wurtzite CdS (P63mc), +0.5% biaxial strain in the (0001) plane; PBE0@PBE; calculated energy band gap: 2.83 eV; vs experiment: unstrained CdS (P63mc): band gap 2.4 eV (295 K)
face-centered cubic elemental sodium; DFT-PBEsol; λ: 0.167; electron mean free path λ (300 K): 41.14 nm; vs experiment: Na (Im-3m): electron–phonon coupling constant 0.16 (recommended thermodynamic lambda)
rock-salt strontium monotelluride (Fm-3m, no. 225); r²SCAN+D3(BJ); formation energy: -2.06 eV/atom
TiMoN (R3m, no. 160); DFT-PBE (remark: doubtful: it includes the strain energy of another functional's geometry); formation energy: -0.90 eV/atom
c-boron monoarsenide, biaxial ε_∥ = +2%, (001) plane; DFT-PBE; cell volume per atom: 14.4 Å³/atom; vs experiment: unstrained BAs (F-43m): volume 13.63 Å³/atom (diffraction)
hcp yttrium (P63/mmc, no. 194), under an applied pressure of 3 GPa; MACE-MPA-0 (machine-learned potential); cell volume per atom: 30.5 Å³/atom; vs experiment: Y (P63/mmc) at ambient pressure: volume 33.01 Å³/atom (diffraction)
TiWIrAl (F-43m, no. 216); DFT-r2SCAN; lowest q = 0 optical phonon frequency ν_opt (minus sign if imaginary): 121.9 cm⁻¹; λ: 0.736; electron mean free path λ (300 K): 2.427 nm
Li2CaPbO4 (I-42m, no. 121); DFT (LDA) (remark: doubtful: it includes the strain energy of another functional's geometry); formation energy: -2.21 eV/atom
CuAu-ordered InGaP2 (P-4m2, no. 115); DFT-PBEsol; Debye temperature from elastic wave velocities: 350.4 K
wurtzite aluminium nitride, biaxial ε_∥ = +2%, (0001) plane; DFT-PBEsol; directional harmonic mean hole mass ⟨1/m_h*⟩⁻¹: 0.632 mₑ; E_strain: 10.63 meV per atom; direction-averaged in-plane stress σ_ip (positive for tension): 8.262 GPa
BeMgZnTe3 (P3m1, no. 156); DFT-PBE (remark: without LO-TO splitting); highest phonon wavenumber at q = 0 (without LO–TO splitting): 458 cm⁻¹
tungsten monophosphide (P-6m2, no. 187); PET-OMAD-S (machine-learned potential); K_0: 244 GPa
beta-mercury(II) sulfide (F-43m, no. 216); DFT-PBE; longitudinal sound velocity v_l (polycrystalline): 3.157 km/s; aggregate shear-wave velocity V_S: 1.483 km/s; Debye temperature from elastic wave velocities: 165.7 K; vs experiment: HgS (cinnabar, P3121): longitudinal speed of sound 2.4 km/s, transverse speed of sound 1.27 km/s; HgS (phase not stated): Debye temperature 152 K (calorimetric, extrapolated to 0 K)
Co3NiAl4 (Im-3m); PET-OMat-S (machine-learned potential); ΔH_mix relative to NiAl (Pm-3m) and CoAl (Pm-3m): 11.24 meV per atom
zinc-blende ZnS (F-43m); HSE06@PBE; calculated smallest valence-to-conduction band gap at the same k-point: 3.425 eV; vs experiment: band gap 3.68 eV (zinc blende, direct, bulk)
cobalt monoboride (Pm-3m, no. 221); DFT-PBEsol (remark: without LO-TO splitting); highest phonon wavenumber at q = 0 (without LO–TO splitting): 366 cm⁻¹